DFT results

In3GaAs2Sb2 (Cm, monoclinic), -1.2% biaxial strain parallel to (010) by r²SCAN -> lattice constant a 14.42 Å, lattice constant b 4.440 Å, lattice constant c 7.555 Å, density 5.631 g/cm³, mean distance to the nearest neighbour 2.591 Å, shortest distance from In to its first shell of neighbours 2.621 Å
CsLiH4SO5 (Cm, monoclinic) by r²SCAN (remark: doubtful: it includes the strain energy of another functional's geometry) -> formation energy -1.51 eV per atom
gamma-titanium monohydride (P42/mmc, tetragonal), -2.4% biaxial strain parallel to (001) by MACE-MPA-0 (machine-learned potential) -> energy relative to the unstrained cell 4.361 meV/atom, mean in-plane stress, positive in tension -3.154 GPa
ordered GaSe0.5S0.5, 2D sheet, both in-plane lattice constants changed by +1% by HSE03 -> computed smallest direct gap 2.965 eV
In4P3N (P-43m, cubic) by GGA-PBEsol (remark: doubtful) -> density of states within about 0.2 eV of the Fermi level 0.035 states/eV per atom
CrPtS4 (P2/m) by rVV10 -> formation energy -0.55 eV per atom
AgP2NbSe6 (C2, monoclinic) by PBE+D3(BJ) (remark: doubtful: the gap is so narrow that the bands may be crossed or inverted) -> computed smallest direct gap 0.252 eV
AgPd2FeO4 (C2/m), -3% biaxial strain in the (001) plane by GGA-PBE -> net magnetic moment 0.25 μB per atom
indium(III) iodide (InI3) (P21/c, monoclinic) by r²SCAN+D3(BJ) -> lattice constant a 9.869 Å, lattice constant b 6.121 Å, lattice constant c 12.24 Å, density 4.671 g/cm³, mean distance to the nearest neighbour 2.718 Å, β of the conventional cell 107.7 ° [measured: density 4.69 g/cm³ (monoclinic, 298 K)]
Ba3IrMn2O9 (R3m, rhombohedral), -1.5% biaxial strain parallel to (0001) by RPBE -> largest spin moment on one atom 2.528 μB
rutile manganese difluoride by r²SCAN -> volume 13.0 Å³ per atom [measured: volume 13.11 Å³/atom (diffraction)]
Mo4S5Se3 (P3m1), -1.2% biaxial strain in the (0001) plane by PBE+D3(BJ) -> mean electron effective mass 0.69 electron masses
Cd2PbP2 (P-4m2, tetragonal) by vdW-DF-cx -> formation energy 0.14 eV per atom
PtNi3Si4 (P21, monoclinic) by GGA-PBE -> volume 13.1 Å³ per atom
FePtNi6 (P4/mmm, tetragonal), -4.5% biaxial strain parallel to (001) by LDA -> net magnetic moment 0.77 μB per atom
cinnabar-type mercury(II) oxide by r²SCAN+rVV10 -> mean electron effective mass 2.26 electron masses
RuIr3O8 (R-3, rhombohedral) by SevenNet-0 (machine-learned potential) (remark: without LO-TO splitting) -> highest zone-center phonon frequency 594 cm⁻¹
Cr4GaInC2 (P-6m2) by r²SCAN (remark: doubtful: it includes the strain energy of another functional's geometry) -> formation energy 0.08 eV per atom
antimony(V) oxide (Sb2O5) (P21/c, monoclinic), +1.6% biaxial strain parallel to (100) by SCAN -> hole mass (harmonic mean over directions) 1.127 m_e
MoCr2Si6 (C222) by GGA-PBEsol -> computed band gap 0.20 eV
ordered Si0.375Ge0.625 (Cm, monoclinic), +1.5% biaxial strain parallel to (001) by r²SCAN -> computed smallest direct gap 0.325 eV
rock-salt NaBr (Fm-3m), at 1.5 GPa by GLLB-SC -> hole mass (harmonic mean over directions) 1.120 m_e
Na6SiWO8 (P2, monoclinic), +0.5% biaxial strain parallel to (100) by PET-OMAD-S (machine-learned potential) -> energy relative to the unstrained cell 0.238 meV/atom, mean in-plane stress, positive in tension 0.645 GPa
α-LiAlO2 (R-3m), -2.4% biaxial strain in the (0001) plane by PBEsol+D3 -> energy relative to the unstrained cell 15.12 meV/atom, mean in-plane stress, positive in tension -13.36 GPa
KScO2 (R-3m) by PET-MAD-S 1.6 (machine-learned potential) -> volume 13.7 Å³ per atom
Nb3CN2 (C2/m), -2.25% biaxial strain in the (001) plane by rSCAN -> volume 10.9 Å³ per atom
Ge2Bi2Te5 (R3m, rhombohedral), +0.5% biaxial strain parallel to (0001) by rev-vdW-DF2 -> strain normal to the (0001) plane -0.424 %
SiGe11 (P3m1, trigonal) by HSE (remark: doubtful: the step to a band edge, which was taken from another method's bands, may not hold here) -> computed smallest direct gap 0.167 eV
Ga3As2Sb (I-4m2, tetragonal), with the lattice vectors of Al3As2Sb by GGA-PBEsol -> shear modulus (Hill average) 36.36 GPa, Young's modulus (Hill average) 91.23 GPa, elastic constant C11 116.7 GPa, elastic constant C12 25.06 GPa, elastic constant C13 44.65 GPa, elastic constant C33 95.51 GPa
ordered W0.5Mo0.5S2 (P-6m2, hexagonal) by GW (G₀W₀@LDA) -> computed band gap 1.26 eV [measured: W0.5Mo0.5S2 (alloy, P63/mmc): band gap 1.4 eV (photoluminescence at ambient conditions)]
PdTe2 (Pa-3) by LDA -> volume 23.5 Å³ per atom [measured: PdTe2 (P-3m1): volume 23.90 Å³/atom (113 K, diffraction)]
Ga4N3Cl3, 2D sheet, +2% uniaxial strain along the shortest lattice vector, other dimensions fixed by PBE+D3(BJ) -> computed smallest direct gap 2.497 eV